| formula | symmetry | case | expt. | method | remark | result |
|---|---|---|---|---|---|---|
| NW | P6₃/mmc, hexagonal | - | NW (phase not stated): density 15940 kg/m³, or 15.94 g/cm³ | r²SCAN | - | density 16.35 g/cc; mean distance to the closest neighbouring atom 2.183 Å; unit cell dimension a 2.833 Å; unit-cell parameter c 5.784 Å; minimum distance from W to any other atom 2.183 Å |
| Rb2AsF5 | I4mm | - | - | SCAN+rVV10 | - | ΔHf -2.7 eV atom⁻¹ |
| BaN₂Zr | P4/nmm, tetragonal | at 4 GPa | - | PET-OMat-S (machine-learned potential) | - | mean atomic volume 18 Å³ per atom |
| Ag₂Al₂La | I4/mmm, tetragonal | at 3 GPa | - | r²SCAN | - | unit cell dimension a 4.476 Å; unit-cell parameter c 10.37 Å; density 6.531 g/cc; mean distance to the closest neighbouring atom 2.735 Å; d_min(Al–first shell) 2.532 Å; maximum first-shell bond length around aluminum 2.602 Å |
| Sc₃SeTe₂ | Immm, orthorhombic | - | - | LDA | - | calculated energy gap 0.0 eV |
| Ce₂N₂S | P3̄m1, trigonal | - | - | PET-OMat-S (machine-learned potential) | - | C44 65.83 GPa; ν (Hill average) 0.278; longitudinal sound velocity vl (polycrystalline) 5.423 km s⁻¹; vt (polycrystal) 3.006 km s⁻¹; Debye temperature derived from elastic moduli 381.2 K |
| Sn₂Ti | Fddd, orthorhombic | - | - | GGA-PBEsol | - | mean atomic volume 20 Å³ per atom |
| PtPd3Ge2Si2 | Amm2 | - | - | BLYP | - | density of states within about 0.2 eV of the Fermi energy 0.215 states/eV per atom |
| Rb2TaNbO6 | R3m | - | - | r²SCAN | - | calculated energy gap 2.9 eV |
| AsCd₂Sb₃Sn₂ | C2, monoclinic | +3% uniaxial strain along [100] | - | B3LYP+SOC | - | E_strain 4.923 meV per atom; axial stress under uniaxial loading (tensile positive) 1.496 GPa |
| Pd₃V | Pm3̄m, cubic | - | - | LAK | not the ground state; doubtful | total magnetic moment per atom 0.4 μB/atom |
| Hg₂S₂Te₃Zn₃ | R3m, rhombohedral | +1% biaxial strain in the (10-10) plane | - | SG4 | without LO-TO splitting | highest-frequency Γ mode without LO–TO splitting 310 1/cm |
| GdMn₃Ti₂ | P4/mmm, tetragonal | - | - | r²SCAN | not the ground state; doubtful | total magnetic moment per atom 2.5 μB/atom |
| SrAlSi | Cmcm | - | - | revTPSS | doubtful: it includes the strain energy of another functional's geometry | ΔHf -0.3 eV atom⁻¹ |
| Mn2OsSi | Pmmm | +2.4% biaxial strain in the (100) plane | - | OFR2 | doubtful | density of states within about 0.2 eV of the Fermi energy 0.409 states/eV per atom; Fermi-surface average of vF 3.058 10⁵ m/s; spin polarization around the Fermi energy 93.99 %; max. atomic spin moment ms 2.952 Bohr magnetons; E_strain 18.07 meV per atom; average in-plane stress (σxx + σyy)/2 (tensile > 0) 9.585 GPa |
| Pb2Hg2Se3Te | R3m | - | - | N12-SX | - | calculated energy gap 0.7 eV |
| MgPb3SnS5 | R3m | - | - | LDA | - | ΔHf -0.7 eV atom⁻¹ |
| D019 WIr3 | P63/mmc | - | a = 5.499, c = 4.394 Å (powder, time-of-flight neutron diffraction) | r²SCAN | - | unit cell dimension a 5.510 Å; unit-cell parameter c 4.395 Å; density 21.86 g/cc; mean distance to the closest neighbouring atom 2.712 Å; average nearest-neighbor distance around Ir (CN = 12) 2.733 Å |
| inverse Heusler Mn2RuSn | F-43m | -1.5% biaxial strain in the (111) plane | - | r²SCAN+rVV10 | - | mean atomic volume 15 Å³ per atom |
| CoIrSi₄Ti₂Zr₂ | C222, orthorhombic | - | - | GGA-PBEsol | - | mean atomic volume 15 Å³ per atom |
| Al₄CdN₄Te | R3m, rhombohedral | - | - | GGA-PBEsol | - | wavenumber of the lowest-lying optical phonon at the Brillouin zone centre (negative if imaginary) 29.25 1/cm |
| InB3Sb2As2 | Amm2 | - | - | HSE06 | - | wavenumber of the lowest-lying optical phonon at the Brillouin zone centre (negative if imaginary) -29.68 1/cm |
| InMg₄Pd | I422, tetragonal | - | - | PET-OMat-S (machine-learned potential) | - | ΔHf -0.3 eV atom⁻¹ |
| Cd₂GeTe₄ | I4̄, tetragonal | - | - | SevenNet-l3i5 (machine-learned potential) | - | bulk modulus B0 23 GPa |
| Co₂SiSn₂ | P3̄m1, trigonal | - | - | GGA-PBEsol | - | density of states within about 0.2 eV of the Fermi energy 0.618 states/eV per atom; isotropically averaged Drude plasma energy 4.981 eV; ωp (basal plane) 5.396 eV; (ρλ)_avg over directions 10.87 10⁻¹⁶ Ω m²; (ρλ)_ab 9.697 10⁻¹⁶ Ω m² |
| Mg₂SSe₃Zn₂ | P3m1, trigonal | - | - | HSE06 | - | calculated direct band gap 2.734 eV |
| PtAu2 | C2/m | +1.2% uniaxial strain along [100] | - | EAM (force field) | - | mean atomic volume 17 Å³ per atom |
| SnVZr | I4/mmm, tetragonal | - | - | vdW-DF3-opt2 | - | density of states within about 0.4 eV of the Fermi energy 0.774 states/eV per atom |
| Ga2Al2Te3SSe2 | P1 | - | - | r²SCAN | - | average nearest-neighbor distance around Te (CN = 2) 2.606 Å |
| GeSbSe₃ | R3̄, rhombohedral | +1% uniaxial strain along [1-100] | - | BEEF-vdW | - | mean atomic volume 30 Å³ per atom |
| N₂OSr₃Zn | P4/mmm, tetragonal | - | - | revTPSS | - | mean atomic volume 18 Å³ per atom |
| Ti2Mo2Se5Te3 | P3m1 | +2% biaxial strain in the (0001) plane | - | r²SCAN+rVV10 | without LO-TO splitting | highest-frequency Γ mode without LO–TO splitting 324 1/cm |